3R-MoS2, two-dimensional crystal, 3-layer-thick film by HSE06@PBE -> computed minimum vertical band gap 2.207 eV
thortveitite (Sc2Si2O7) (space group C2/m) by DFT (PBEsol) -> computed minimum vertical band gap 4.572 eV
cubic KF (110) surface (space group Fm-3m, #225), 5.6 Å thick film by DFT (PBEsol) -> computed minimum vertical band gap 4.482 eV [expt.: bulk KF (Fm-3m): band gap 10.9 eV]
monoclinic HgCd2MgSe4 (010) surface (space group Cm, #8), 6.4 Å thick film by HSE06@PBE -> computed minimum vertical band gap 2.309 eV
Sn2GeZnO4 (space group Pm), sheet, 2 layers by HSE06@PBE -> computed minimum vertical band gap 2.144 eV
rock-salt LiCl (space group Fm-3m), (001) surface, 15.4 Å film by PW91 -> computed minimum vertical band gap 5.951 eV [expt.: bulk LiCl (rock salt, Fm-3m): band gap 9.4 eV (mostly low-temperature values)]
trigonal Zn2SSe (11-20) surface (space group P3m1, #156), 7.8 Å thick film by HSE06@PBE -> computed minimum vertical band gap 3.499 eV
Nowotny–Juza ZnLiN (110) surface, 10.4 Å thick film by HSE06@PBE -> computed minimum vertical band gap 1.502 eV [expt.: bulk ZnLiN (F-43m): band gap 1.91 eV (at an unstated temperature)]
orthorhombic ZrS2 (100) surface (space group Pca21, #29), 9.6 Å thick film by HSE06 hybrid DFT -> computed minimum vertical band gap 2.230 eV
wurtzite CdTe (space group P63mc), (10-10) surface, 8.1 Å film by HSE06 hybrid DFT -> computed minimum vertical band gap 2.134 eV [expt.: CdTe (P63mc): band gap 1.47 eV (film, UV-Vis absorption)]
monoclinic AlGaAs2 (010) surface (space group Cm, #8), 8.0 Å thick film by DFT (PBE) -> computed minimum vertical band gap 1.490 eV
BaCl2, thin (10-10)-oriented layer, around 14 angstroms thick, outermost chlorine swapped out for bromine by HSE06@PBE -> computed minimum vertical band gap 5.797 eV
tetragonal Li4NH (110) surface (space group I41/a, #88), 8.5 Å thick film by PBE+D2 -> computed minimum vertical band gap 1.938 eV
orthorhombic ZnMg5O6 (010) surface (space group Cmmm, #65), 12.7 Å thick film by HSE06 hybrid DFT -> computed minimum vertical band gap 4.919 eV
monoclinic TiHfO4 (001) surface (space group P2/c, #13), 7.7 Å thick film by HSEsol -> computed minimum vertical band gap 3.879 eV
SnGe4Si (space group Imm2), (100) surface, 6.1 Å film, hydrogen-capped by DFT (PBE) -> computed minimum vertical band gap 1.154 eV
monoclinic GeSiN2O (010) surface (space group Cc, #9), 11.4 Å thick film by HSE06@PBE -> computed minimum vertical band gap 3.746 eV
rutile SnO2 by DFT (PBEsol) -> computed minimum vertical band gap 0.876 eV [expt.: band gap 3.6 eV (300 K, optical)]
Cd3HgZnTe5 (space group R3m), (11-20) surface, 9.2 Å film by DFT (PBE) -> computed minimum vertical band gap 1.204 eV
β-InSe (space group P63/mmc), sheet, 3 layers by HSE06@PBE -> computed minimum vertical band gap 1.400 eV [expt.: bulk InSe (P63/mmc): band gap 1.27 eV (300 K, optical absorption)]
cubic SrF2 (311) surface, 5.3 Å thick film by HSE06@PBE -> computed minimum vertical band gap 6.755 eV
Ge2STe (space group Cm) by DFT (PBE) -> computed minimum vertical band gap 0.699 eV
trigonal AlIn5N6 (space group P31m, #157) by HSE06@PBE -> computed minimum vertical band gap 1.213 eV
trigonal GaCu2ScO4 (space group P-3m1, #164) by HSE06 hybrid DFT -> computed minimum vertical band gap 3.657 eV
trigonal Ge3Sn (11-20) surface (space group P3m1, #156), 8.3 Å thick hydrogen-passivated film by WC -> computed minimum vertical band gap 1.234 eV
rhombohedral Ga2CS (11-20) surface (space group R3m, #160), 10.5 Å thick film by HSE06 hybrid DFT -> computed minimum vertical band gap 1.888 eV
t-HfO2 by HSE06@PBE -> computed minimum vertical band gap 6.510 eV [expt.: HfO2 (monoclinic, P21/c): smallest direct gap 5.61 eV (powder, 300 K, diffuse reflectance)]
rhombohedral Al5P4As (11-20) surface (space group R3m, #160), 7.9 Å thick film by PBEsol+D3(BJ) -> computed minimum vertical band gap 1.463 eV
WSeTe (space group Pnma), sheet, 2 layers by HSE06@PBE -> computed minimum vertical band gap 1.552 eV
rhombohedral Al2NP (11-20) surface (space group R3m, #160), 10.3 Å thick film by rSCAN -> computed minimum vertical band gap 1.168 eV
Sc2Se2Te (space group R-3m) by HSE06 hybrid DFT -> computed minimum vertical band gap 2.348 eV
monoclinic Zn3Hg2CdSe6 (010) surface (space group Cm, #8), 19.0 Å thick film by HSE06@PBE -> computed minimum vertical band gap 1.347 eV